{"compound": "rhombohedral Br6 Mn1 Pb1 Tl2", "space_group": "R-3", "method": "HSE06", "largest sphere-integrated Mn moment magnitude [μ_B]": 4.54}
{"compound": "tetragonal Fe1 Si1 Sr1", "space_group": "P4/nmm", "method": "r2SCAN+rVV10", "Fe–Si nearest-neighbor distance [Å]": 2.37, "Sr–Si nearest-neighbor distance [Å]": 3.18}
{"compound": "tetragonal Ag4 Ga4 In1", "space_group": "P4₂/nmc", "method": "r2SCAN", "EFG tensor eigenvalue Vzz for Ga [×10²¹ V/m²]": -3.48, "electric field gradient asymmetry η at the gallium nucleus": 0.09, "absolute value of the nuclear quadrupole coupling constant of gallium [MHz]": 14.4, "position of the highest-frequency peak in the gallium NQR spectrum [MHz]": 7.20}
{"compound": "trigonal Bi3 Cl7 Po1", "space_group": "P3m1", "method": "r2SCAN shifted to the HSE06 gap+SOC", "ordinary refractive index at 589 nm": 3.63, "nc(589 nm)": 2.62}
{"compound": "BaNi2F6", "space_group": "P-31m", "method": "r2SCAN+U", "hull distance [meV/atom]": 28, "ρ [g cm⁻³]": 4.48}
{"compound": "trigonal Be2 H8 K3 Li1", "space_group": "P-3m1", "method": "r2SCAN", "mean Bader basin volume V_Bader of K [Å^3]": 20.3, "mean Bader basin volume V_Bader of Li [Å^3]": 4.0, "mean Bader basin volume V_Bader of Be [Å^3]": 2.2, "mean Bader basin volume V_Bader of H [Å^3]": 13.5}
{"compound": "hexagonal Ga5 Pd1 Y3", "space_group": "P-62m", "method": "r2SCAN", "lightness in the CIE L*a*b* color space": 79, "colour parameter a*": 0.00, "b* coordinate in CIELAB colour space": 1, "C*": 1}
{"compound": "tetragonal Ce2 Mg17 Ru4", "space_group": "I-42m", "method": "r2SCAN", "mean atomic volume [Å^3/atom]": 21.1}
{"compound": "tetragonal Ba1 Cu1 Ge2 Ni1", "space_group": "I-4m2", "method": "r2SCAN", "absorption cross section per particle volume (C_abs/V) for a small sphere immersed in water, 400 to 700 nm [μm²/μm³]": 25, "absorption cross section per particle volume (C_abs/V) for a small sphere immersed in water, 700 to 1350 nm [μm²/μm³]": 6.7}
{"compound": "monoclinic Dy1 Li1 O12 P4", "space_group": "C2/c", "method": "r2SCAN", "m*_DOS (electrons) [mₑ]": 0.53, "CB effective density of states at 300 K [per cm³]": 9.7e+18, "E_CB2 − E_CB1 [eV]": 0.62, "hole effective mass mp* [mₑ]": 20, "density of states effective mass of holes [mₑ]": 15, "effective density of states at the valence band edge at 300 K [per cm³]": 1.4e+21}
{"compound": "ZnPt3O8", "space_group": "R-3m", "method": "HSE06", "calculated E_gap [eV]": 0.00}
{"compound": "tetragonal La1 Pd1 Ru1 Si2", "space_group": "I-4m2", "method": "r2SCAN", "spectral reflectance R(λ) at 450 nm [%]": 42, "spectral reflectance R(λ) at 550 nm [%]": 48, "spectral reflectance R(λ) at 633 nm [%]": 54, "spectral reflectance R(λ) at 650 nm [%]": 54}
{"compound": "trigonal Al2 Ca1 Si2 Sr1", "space_group": "P-3m1", "method": "r2SCAN", "mean Bader basin volume V_Bader of Sr [Å^3]": 20.5, "mean Bader basin volume V_Bader of Ca [Å^3]": 14.9, "mean Bader basin volume V_Bader of Al [Å^3]": 14.6, "mean Bader basin volume V_Bader of Si [Å^3]": 38.6}
{"compound": "tetragonal Ag1 Zr8", "space_group": "I4/mmm", "method": "r2SCAN", "electron occupation of the 4d subshell per zirconium atom": 3.1, "normalized first moment of the occupied Zr 4d projected density of states about EF [eV]": -1.32, "electron occupation of the 4d subshell per silver atom": 9.7, "normalized first moment of the occupied Ag 4d projected density of states about EF [eV]": -5.27}
{"compound": "cubic Ga1 Pt1 Sn1", "space_group": "F-43m", "method": "r2SCAN", "interband ε2 at 0.5 eV": 33, "interband ε2 at 0.75 eV": 22, "interband ε2 at 1 eV": 17, "interband ε2 at 1.25 eV": 15, "interband ε2 at 1.5 eV": 14, "interband ε2 at 2 eV": 12}
{"compound": "Ba2Pt4Sn3Ge", "space_group": "P-4m2", "method": "r2SCAN", "Pt–Ge nearest-neighbor distance [Å]": 2.66, "Pt–Sn nearest-neighbor distance [Å]": 2.66, "Ba–Sn nearest-neighbor distance [Å]": 3.52}
{"compound": "W2Fe3Co", "space_group": "P63/mmc", "method": "r2SCAN+SOC", "orbital contribution to the W magnetic moment with spins oriented along the c axis [μ_B]": -0.023, "orbital contribution to the Fe magnetic moment with spins oriented along the c axis [μ_B]": 0.077, "orbital contribution to the Co magnetic moment with spins oriented along the c axis [μ_B]": 0.173, "orbital moment μL of W for spins parallel to the a axis [μ_B]": -0.012, "orbital moment μL of Fe for spins parallel to the a axis [μ_B]": 0.111, "orbital moment μL of Co for spins parallel to the a axis [μ_B]": 0.129}
{"compound": "tetragonal Al2 B1 Gd1 Os2", "space_group": "P4/mmm", "method": "r2SCAN", "absorption cross section per particle volume (C_abs/V) for a small sphere immersed in water, 400 to 700 nm [μm²/μm³]": 16, "absorption cross section per particle volume (C_abs/V) for a small sphere immersed in water, 700 to 1350 nm [μm²/μm³]": 7.7}
{"compound": "orthorhombic Ba2 S1 Te1", "space_group": "Pmmn", "method": "r2SCAN+rVV10 shifted to the HSE06 gap", "calculated absorption threshold measured from the band-gap energy [eV]": 0.32, "direct absorption onset at α = 10 μm⁻¹ [eV]": 3.02, "α at 589 nm (direct transitions only) [per μm]": 0.00, "maximum theoretical PV efficiency for a 0.5-micrometer-thick absorber (direct absorption only) [%]": 8.6}
{"compound": "Rb2Na4P6O18·6H2O", "space_group": "P-1", "method": "r2SCAN shifted to the HSE06 gap", "n∞": 1.50, "high-frequency relative permittivity": 2.24, "index of refraction n for 589 nm light": 1.51, "optical anisotropy Δn in the long-wavelength limit": 0.034, "optical birefringence at 589 nm": 0.034, "Abbe value": 83}
{"compound": "monoclinic Al2 Pd8 Se1", "space_group": "C2/m", "method": "r2SCAN", "mean atomic volume [Å^3/atom]": 15.2}
{"compound": "monoclinic Al2 Cl8 Ra1", "space_group": "P2/c", "method": "r2SCAN+rVV10", "enthalpy of formation [eV atom⁻¹]": -2.17}
{"compound": "tetragonal Ca1 Rh1 Sb2", "space_group": "P4/nmm", "method": "r2SCAN", "interband ε2 at 3 eV": 7.2, "interband ε2 at 5 eV": 8.0}
{"compound": "MgHgSe2", "space_group": "P3m1", "method": "r2SCAN+rVV10", "calculated minimum direct band gap [eV]": 0.73, "calculated band gap including spin-orbit coupling [eV]": 0.62}
{"compound": "monoclinic Au6 Hf2 In1", "space_group": "C2/m", "method": "r2SCAN", "DOS(EF) [per eV per atom]": 0.24}
{"compound": "trigonal Ge1 Se3 Sn1", "space_group": "P-31m", "method": "r2SCAN+rVV10", "partial DOS of Sn 5s states at EF per eV and Sn atom": 0.60, "partial DOS of Sn 5p states at EF per eV and Sn atom": 0.049, "partial DOS of Ge 4s states at EF per eV and Ge atom": 0.011, "partial DOS of Ge 4p states at EF per eV and Ge atom": 0.036, "partial DOS of Se 4p states at EF per eV and Se atom": 0.49}
{"compound": "hexagonal B1 Ni4 Tm1", "space_group": "P6/mmm", "lab value": "volume 12.28 Å³/atom (diffraction)", "method": "r2SCAN", "mean atomic volume [Å^3/atom]": 11.9}
{"compound": "trigonal Cu1 Eu1 O6 Te1", "space_group": "P-31c", "method": "r2SCAN shifted to the HSE06 gap", "n∞": 2.15, "high-frequency relative permittivity": 4.61, "index of refraction n for 589 nm light": 2.29, "optical anisotropy Δn in the long-wavelength limit": 0.167, "optical birefringence at 589 nm": 0.241, "Abbe value": 7.6}
{"compound": "monoclinic Ir1 Mg3 Zn2", "space_group": "P2/m", "method": "r2SCAN", "mean atomic volume [Å^3/atom]": 16.1}
{"compound": "tetragonal Ag2 Ga2 La1", "space_group": "I4/mmm", "method": "r2SCAN", "remark": "metallic, and in good metals electrons carry most of the heat", "electronic contribution to the thermal conductivity at 300 K (Wiedemann–Franz law) [W m-1 K-1]": 39, "ratio of bulk to shear moduli (K/G)": 2.46, "longitudinal elastic wave velocity (vl) [km s⁻¹]": 4.05, "shear wave velocity [km s⁻¹]": 2.08, "Debye velocity [km s⁻¹]": 2.33, "T_Debye [K]": 251, "κ_min [W m-1 K-1]": 0.60}
{"compound": "monoclinic C₂H₇Cl₂MnNO₂", "space_group": "C2/c", "method": "r2SCAN+U+rVV10", "enthalpy of formation [eV atom⁻¹]": -0.87}
{"compound": "orthorhombic Au2 In1 Sb1", "space_group": "Amm2", "method": "r2SCAN", "mean atomic volume [Å^3/atom]": 21.9}